DFT results

Calculations on trigonal TiSi2TaC4 (space group P3m1) (-0.8% equibiaxial strain in (11-20)) with DFT (PBE) yield a lattice constant a of 3.195 Å, a lattice constant c of 10.83 Å, a density of 5.740 g/cm³, a mean distance to the nearest neighbour of 1.943 Å, a shortest distance from Ti to its first shell of neighbours of 1.991 Å and a longest distance from Ti to its first shell of neighbours of 2.105 Å. With GW (G0W0 from PBE), we obtain for trigonal LiGaS2 (lithium thiogallate) (space group P-3m1) (+3% equibiaxial strain in (0001)) a computed smallest direct gap of 3.051 eV. When unstrained LiGaS2 (Pna21) is measured, the band gap is 4.15 eV. With DFT (PBE), we obtain for LiTaF3 (space group P63/mmc) (-1.6% uniaxial strain along [1-100]) a volume of 18.1 Å³/atom. With DFT (LDA), we obtain for hexagonal ordered W0.25Mo0.75S2 (space group P63/mmc) (remark: doubtful: it includes the strain energy of another functional's geometry) an energy relative to the Pmm2 order of -0.509 meV/atom. Calculations on TaWC2 (space group R-3m) (+1.2% uniaxial strain along [1-100]) with DFT (PBE) (remark: doubtful: the k-mesh, or the interpolation on it, may be too coarse) yield a density of states within about 0.2 eV of the Fermi level of 0.386 states/eV per atom. Calculations on trigonal GdYO3 (space group P3m1) with MACE-MPA-0+D3(BJ) (machine-learned potential) yield a volume of 13.8 Å³/atom. With DFT (PBE), we obtain for rhombohedral CrWMoC2 (space group R3m) (cell parameters taken from TiWMoC2) a density of states within about 0.2 eV of the Fermi level of 0.707 states/eV per atom, a spin polarisation near the Fermi level of 29.61 %, a largest spin moment on one atom of 0.824 μB, a Drude plasma energy (mean over directions) of 3.821 eV, a Drude plasma energy (in the basal plane) of 4.320 eV and a Drude plasma energy (along c) of 2.543 eV. With PET-OMat-S (machine-learned potential), we obtain for cubic strontium titanate (space group Pm-3m) (uniaxial [111] strain of +2.4%) an energy relative to the unstrained cell of 5.746 meV/atom and a uniaxial stress, positive in tension of 6.176 GPa. Calculations on trigonal ordered GaTe0.25Se0.75 (space group P3m1) (uniaxial [0001] strain of -0.5%) with PBE+D3(BJ) yield a lowest optical phonon at the zone centre (negative if imaginary) of 23.53 cm⁻¹. Calculations on rhombohedral Li2SnMoO6 (space group R-3) (-4.5% equibiaxial strain in (0001)) with DFT (LDA) yield a volume of 9.7 Å³/atom. Calculations on L12 TiZn3 (space group Pm-3m) with DFT (r2SCAN) yield a volume of 14.6 Å³/atom. In the lab, TiZn3 (Pm-3m) shows a volume of 15.20 Å³/atom (diffraction). With DFT (PBEsol), we obtain for PdPtMn2 (space group F-43m) (remark: not the ground state) a formation energy of 0.09 eV/atom. Calculations on a 2D form of GaS (gallium(II) sulfide) (biaxial strain ε∥ = -1.2%) with WC yield an ionization energy of 6.28 eV. Calculations on tetragonal BaLaMn2Sb4 (space group I4mm) with DFT (PBE) yield a lattice constant a of 4.436 Å, a lattice constant c of 22.97 Å, a density of 6.416 g/cm³, a mean distance to the nearest neighbour of 3.011 Å, a shortest distance from Ba to its first shell of neighbours of 3.556 Å and a longest distance from Ba to its first shell of neighbours of 4.436 Å. Calculations on trigonal ZnSnS3 (space group P3m1) (input structure in space group P3m1) with PET-OMat-S+D3(BJ) (machine-learned potential) yield a shear modulus (Hill average) of 16.19 GPa, a Young's modulus (Hill average) of 39.55 GPa, an elastic constant C11 of 82.12 GPa, an elastic constant C12 of 5.61 GPa, an elastic constant C13 of 5.69 GPa and an elastic constant C33 of 33.12 GPa. Calculations on monoclinic ordered AgInS0.5Se1.5 (space group C2) (uniaxial [100] strain of -1.5%) with DFT (PBE) yield a volume of 28.6 Å³/atom. With DFT (PBE), we obtain for orthorhombic Cs2PbO3 (space group Cmcm) (+3% equibiaxial strain in (001)) a mean electron effective mass of 0.46 m_e. With SevenNet-0 (machine-learned potential), we obtain for tetragonal CeCdCuO4 (space group I4mm) a volume of 12.9 Å³/atom. With PBE+D3(BJ), we obtain for trigonal Se (space group P3221) (+1.6% biaxial strain in the (0001) plane, other dimensions held) an energy relative to the unstrained cell of 1.447 meV/atom and a mean in-plane stress, positive in tension of 0.654 GPa. With SevenNet-l3i5+D3(BJ) (machine-learned potential), we obtain for rhombohedral ordered LiGa0.5Al0.5Ge (space group R3m) (sheared by +5.4% between the [11-20] and [0001] axes) (remark: without LO-TO splitting) a highest zone-center phonon frequency of 351 cm-1. With DFT (PBEsol), we obtain for rhombohedral IrCo3 (space group R-3m) a resistivity times mean free path, ρλ (mean over directions) of 5.243 10⁻¹⁶ Ω m², a resistivity times mean free path, ρλ (in the basal plane) of 4.889 10⁻¹⁶ Ω m² and a resistivity times mean free path, ρλ (along c) of 6.131 10⁻¹⁶ Ω m². Calculations on orthorhombic ordered Ba0.5Sr0.5TiO3 (space group Pmm2) with DFT (PBE) (remark: doubtful) yield a hole mass (harmonic mean over directions) of 1.191 m_e. Calculations on trigonal ordered Ga0.75Al0.25As (space group P3m1) (uniaxial [0001] strain of +1.5%) with GW (G0W0 from PBE) yield a computed band gap of 1.26 eV. When Ga0.75Al0.25As (alloy, F-43m) is measured, the band gap is 1.81 eV (film, 300 K, direct, reflectivity). Calculations on a 2D form of HfPtS2Te2 (+2% in-plane uniaxial strain perpendicular to the shortest lattice vector) with DFT (PBEsol) yield a lattice constant a of 3.730 Å, a lattice constant b of 6.245 Å, a mean distance to the nearest neighbour of 2.518 Å, a height between the outermost atoms of 3.264 Å, a longest distance from Te to its first shell of neighbours of 2.874 Å and a transverse strain in the plane of -0.117 %. Calculations on rhombohedral MgMn4S6 (space group R-3) with DFT (PBE) yield a density of states within about 0.4 eV of the Fermi level of 0.523 states/eV per atom, a spin polarisation near the Fermi level of -3.93 % and a largest spin moment on one atom of 3.208 μB. With hybrid DFT (HSE06), we obtain for NaCuHfN2 (space group P-4m2) a computed smallest direct gap of 2.103 eV. Calculations on Ta5MoC6 (space group C2/m) (+1.8% shear strain between [010] and [001]) with revPBE yield a density of states within about 0.4 eV of the Fermi level of 0.342 states/eV per atom. With rSCAN, we obtain for monoclinic ordered Hg0.125Zn0.875Se0.125Te0.875 (space group Pm) a hole mass (harmonic mean over directions) of 0.270 m_e. With DFT (PBEsol), we obtain for a sheet of Sb4Se5S (-0.8% uniaxial strain in its plane, at right angles to a shortest lattice vector) an ionization energy of 5.71 eV. Calculations on BaWO4 (space group I41/a) (at 6 GPa) with DFT (PBE) yield a mean electron effective mass of 1.68 m_e. Calculations on Si2N2O (space group Cmc21) (-3% biaxial strain in the (010) plane) with DFT (PBE) (remark: doubtful) yield a hole mass (harmonic mean over directions) of 3.606 m_e and an energy relative to the unstrained cell of 22.31 meV/atom. With DFT (PBEsol), we obtain for CuO (space group P63/mmc) (remark: doubtful) a lattice constant c of 16.90 Å.